Calculated properties

When AlGa₆InN₈ [#8] (under uniaxial strain of -3% in the [100] direction) is calculated with PET-OMAD-S (machine-learned potential), the atomic volume is 11.6 Å³ per atom.
When zinc-blende ScN [F-43m] is calculated with WC, the atomic volume is 14.3 Å³ per atom. Experiment gives ScN (Fm-3m) a volume of 11.46 Å³/atom (diffraction).
We ran GGA-PBEsol on Ga₂HgS₄ [#40] ((001) plane strained biaxially by +2.4%) and found that its atomic volume is 23.0 Å³ per atom. Experiment gives unstrained Ga2HgS4 (I-4) a volume of 22.21 Å³/atom (diffraction).
When Zn3O2S [Imm2] (at 12 GPa) is calculated with LDA, the atomic volume is 12.4 Å³ per atom.
When WHfO₅ [#107] is calculated with GGA-PBEsol, the atomic volume is 19.3 Å³ per atom.
We ran GGA-PBE on beta-MoB₂ [#166] and found that its atomic volume is 9.2 Å³ per atom. In experiments on MoB2 (P6/mmm), the volume is 8.27 Å³/atom (diffraction).
When WSSe [#187] is calculated with PET-OMAD-S+D3(BJ) (machine-learned potential), the atomic volume is 17.7 Å³ per atom.
We ran r²SCAN on Al₄NPAs₂ [#8] ((001) plane strained biaxially by -1.5%) and found that its atomic volume is 18.2 Å³ per atom.